Computed values

We ran r²SCAN on Mo6NbTa5 (No. 71) and found that its V/N is 16.7 Å3/atom.
We ran PET-MAD-S 1.6 (machine-learned potential) on NbSi2O6 (P-31m) (-0.75% uniaxial strain along [0001]) and found that its V/N is 9.0 Å3/atom.
We ran SOGGA on Cs2LiCrH6 (P-3m1) (spins ferromagnetic) and found that its V/N is 16.1 Å3/atom.
When NbV5Ta (No. 2) (at 5 GPa) is calculated with PET-OMat-S (machine-learned potential), the V/N is 14.5 Å3/atom.
We ran OFR2 on In3Al2BP6 (P3m1) (at 6 GPa) and found that its V/N is 20.1 Å3/atom.
We ran GGA-PBEsol on Na2SiSe3 (No. 36) (-0.5% biaxial strain in the (001) plane) and found that its V/N is 27.3 Å3/atom.
We ran PBE0-1/3 on InGaPSb (P2221) and found that its V/N is 26.8 Å3/atom.
We ran GGA-PBEsol on GaMoOF2 (No. 123) (remark: doubtful) and found that its V/N is 13.6 Å3/atom.
When PbAgSeBr (No. 129) is calculated with r2SCAN+rVV10, the V/N is 37.5 Å3/atom.
We ran LDA on PbSrK2Si2O7 (No. 143) and found that its V/N is 15.7 Å3/atom.
We ran TPSS on NiAs-type MgTe (+1.5% biaxial strain in the (0001) plane) and found that its V/N is 27.1 Å3/atom. Experimentally, unstrained MgTe (P63mc) has a volume of 32.42 Å³/atom (diffraction).
We ran PET-MAD-S 1.6 (machine-learned potential) on SnHgPb2TeSe3 (No. 6) and found that its V/N is 29.3 Å3/atom.